Within DFT-r2SCAN, TaNi6Ga in P4/mmm is found to have a volume of 11.5 Å³ per atom.
Within EAM (force field), PtPdCu3 in Imm2 is found to have a volume of 12.9 Å³ per atom.
Within HSE06+D3(BJ), orthorhombic IrCrTe in Cmcm (at 4 GPa) is found to have a volume of 17.6 Å³ per atom.
Within GFN1-xTB (tight binding), tetragonal Ag8Ta in I4/mmm (at 8 GPa) is found to have a volume of 17.4 Å³ per atom.
Within DFT-PBEsol, Ca2N2Br in C2/c (+1% biaxial strain in the (010) plane) is found to have a volume of 17.7 Å³ per atom.
Within DFT-r2SCAN, orthorhombic Ni8VTi in Pmmm is found to have a volume of 11.1 Å³ per atom.
tetragonal Ni9FeZr2 in P4/mmm was studied in DFT-PBEsol, where its volume equals 12.0 Å³ per atom.
Within DFT-PBEsol, trigonal Zr6Ge2N in P-31m (+2% (11-20) biaxial strain) is found to have a volume of 20.2 Å³ per atom.
Within AM05, tetragonal titanium(IV) oxide (TiO2) in I41/amd is found to have a volume of 24.2 Å³ per atom. Experiment gives TiO2 (P42/mnm) a volume of 10.38 Å³/atom (diffraction).
Within MACE-MPA-0 (machine-learned potential), tetragonal W3CrTa4N4 in I4mm is found to have a volume of 12.1 Å³ per atom.
Within DFT (LDA), BaSnO3 in Pm-3m (at 12 GPa) is found to have a volume of 12.8 Å³ per atom. Experiment gives BaSnO3 (Pm-3m) at ambient pressure a volume of 13.87 Å³/atom (diffraction).
Within MACE-MPA-0 (machine-learned potential), orthorhombic Ir2FeCr in Pmmm (+3% (001) biaxial strain) is found to have a volume of 14.0 Å³ per atom.
cubic V2U in Fd-3m was studied in DFT-r2SCAN, where its volume equals 16.0 Å³ per atom.
cubic AlV3 in Pm-3n was studied in SevenNet-l3i5 (machine-learned potential), where its volume equals 13.9 Å³ per atom.
Within PET-OMat-S (machine-learned potential), hexagonal molybdenum monoarsenide (MoAs) in P63/mmc is found to have a volume of 16.3 Å³ per atom.
orthorhombic Ga2In2YSb5 in Immm was studied in DFT-r2SCAN, where its volume equals 27.1 Å³ per atom.
Within HSE06+D3(BJ), monoclinic C8H6Te2 in P21/c is found to have a volume of 13.0 Å³ per atom.
monoclinic Hg2MgS3 in Cc was studied in DFT-HSE06, where its volume equals 24.8 Å³ per atom.
Cd3S2Te in Cm (Cm order) was studied in MACE-MPA-0+D3(BJ) (machine-learned potential), where its volume equals 28.1 Å³ per atom.
Within PET-OMat-S (machine-learned potential), triclinic Au5AsS4 in P-1 (remark: doubtful: it relaxed to a cell whose proportions differ from the given one's by over 8%) is found to have a volume of 21.4 Å³ per atom.
Within optPBE-vdW, TiNiGe in P-62m (+1.6% biaxial strain in the (10-10) plane) is found to have a volume of 14.4 Å³ per atom.
tetragonal ordered Hf0.5Zr0.5Si in P4/mmm was studied in SevenNet-l3i5 (machine-learned potential), where its volume equals 19.5 Å³ per atom.
Within r2SCAN+rVV10, tetragonal NiTa3W2 in P4/mmm is found to have a volume of 15.9 Å³ per atom.
rhombohedral cadmium carbodiimide (CdCN2) in R-3m was studied in DFT-r2SCAN, where its volume equals 13.3 Å³ per atom. As measured, it has a volume of 13.10 Å³/atom (diffraction).